Q: What does LDA give for SnGe3 [P-4m2] (+2% biaxial strain in the (100) plane, other dimensions held) (remark: without LO-TO splitting)?
A: The maximum zone-center phonon frequency (no LO-TO splitting) is 252 cm^-1.

Task: estimate the GGA-PBEsol result for NiAs-type MgSe (remark: without LO-TO splitting).
Answer: maximum zone-center phonon frequency (no LO-TO splitting) 370 cm^-1

Q: What does GGA-PBE give for Ga₂AlNAs₂ [#119] (remark: without LO-TO splitting)?
A: The maximum zone-center phonon frequency (no LO-TO splitting) is 444 cm^-1.

Q: What does PBE+D4 give for BaAg₂Se₂ [#139] (remark: without LO-TO splitting)?
A: The maximum zone-center phonon frequency (no LO-TO splitting) is 165 cm^-1.

Task: estimate the PET-OMat-S (machine-learned potential) result for NiZnGe₂ [#164] (same cell size and shape as NiZnSn₂) (remark: without LO-TO splitting).
Answer: maximum zone-center phonon frequency (no LO-TO splitting) 202 cm^-1

Q: What does rigid-ion Morse (force field) give for TiSiO₄ [#166] (remark: without LO-TO splitting)?
A: The maximum zone-center phonon frequency (no LO-TO splitting) is 1113 cm^-1.

Q: What does r²SCAN give for Ge₇Si [#156] ([11-20] axis strained uniaxially by -0.75%) (remark: without LO-TO splitting)?
A: The maximum zone-center phonon frequency (no LO-TO splitting) is 399 cm^-1.

Task: estimate the PET-OMat-S (machine-learned potential) result for MnCuF₄ [#65] (remark: without LO-TO splitting).
Answer: maximum zone-center phonon frequency (no LO-TO splitting) 403 cm^-1

Task: estimate the PBE+D3(BJ) result for Sn₂SSe₃ [#187] (same cell size and shape as W₂SSe₃) (remark: without LO-TO splitting).
Answer: maximum zone-center phonon frequency (no LO-TO splitting) 300 cm^-1

Task: estimate the PET-OMAD-S (machine-learned potential) result for V₃Nb₃CN₅ [#8] (remark: without LO-TO splitting).
Answer: maximum zone-center phonon frequency (no LO-TO splitting) 803 cm^-1

Q: What does PBE+D3(BJ) give for rock-salt CsH [Fm-3m] (remark: without LO-TO splitting)?
A: The maximum zone-center phonon frequency (no LO-TO splitting) is 395 cm^-1.

Q: What does GGA-PBE give for L12 Pt₃Sn [#221] (external pressure of 7.5 GPa) (remark: without LO-TO splitting)?
A: The maximum zone-center phonon frequency (no LO-TO splitting) is 180 cm^-1.

Task: estimate the GFN1-xTB (tight binding) result for 2H-SiC [P63mc] (+2% biaxial strain in the (11-20) plane, other dimensions held) (remark: without LO-TO splitting).
Answer: maximum zone-center phonon frequency (no LO-TO splitting) 661 cm^-1
In the lab, unstrained SiC (3-layer polytype, F-43m) shows a highest zone-centre phonon of 795 cm⁻¹ (Raman).

Task: estimate the MACE-MPA-0 (machine-learned potential) result for a 2D slab of HfSSe (same cell size and shape as MoSSe) (remark: without LO-TO splitting).
Answer: maximum zone-center phonon frequency (no LO-TO splitting) 357 cm^-1

Q: What does GGA-PBEsol give for AlBP2 [P3m1] (remark: without LO-TO splitting)?
A: The maximum zone-center phonon frequency (no LO-TO splitting) is 694 cm^-1.

Q: What does PBE+D3(BJ) give for ZnO [#181] (remark: without LO-TO splitting)?
A: The maximum zone-center phonon frequency (no LO-TO splitting) is 551 cm^-1.
When ZnO (P63mc) is measured, the highest zone-centre phonon is 552 cm⁻¹ (the silent B1 mode, at 10 K, by inelastic neutron scattering, on a single crystal).

Q: What does GGA-PBEsol give for SrAlSn [P-6m2] (remark: without LO-TO splitting)?
A: The maximum zone-center phonon frequency (no LO-TO splitting) is 321 cm^-1.

Q: What does MACE-MPA-0 (machine-learned potential) give for Cu9InSnSb [P4mm] (remark: without LO-TO splitting)?
A: The maximum zone-center phonon frequency (no LO-TO splitting) is 182 cm^-1.

Q: What does LDA give for AlPS₄ [#23] (+2.4% equibiaxial strain in (001)) (remark: doubtful: it relaxed to a cell whose proportions differ from the given one's by over 8%; without LO-TO splitting)?
A: The maximum zone-center phonon frequency (no LO-TO splitting) is 570 cm^-1.

Task: estimate the LDA result for HfNiSn [F-43m] (on the lattice of HfPdSn) (remark: without LO-TO splitting).
Answer: maximum zone-center phonon frequency (no LO-TO splitting) 186 cm^-1

Task: estimate the PET-OMat-S (machine-learned potential) result for Sc₂O₃ [#167] ([1-100] axis strained uniaxially by -3%) (remark: without LO-TO splitting).
Answer: maximum zone-center phonon frequency (no LO-TO splitting) 634 cm^-1
Experiment gives unstrained Sc2O3 (Ia-3) a highest zone-centre phonon of 669 cm⁻¹ (powder, Raman).

Task: estimate the GGA-PBEsol result for La₂ScYO₆ [#14] (remark: without LO-TO splitting).
Answer: maximum zone-center phonon frequency (no LO-TO splitting) 627 cm^-1

Q: What does GGA-PBE give for Hg2SeTe [P-4m2] (remark: without LO-TO splitting)?
A: The maximum zone-center phonon frequency (no LO-TO splitting) is 136 cm^-1.

Task: estimate the PET-OMat-S (machine-learned potential) result for Cd₄SSe₃ [#156] (remark: without LO-TO splitting).
Answer: maximum zone-center phonon frequency (no LO-TO splitting) 258 cm^-1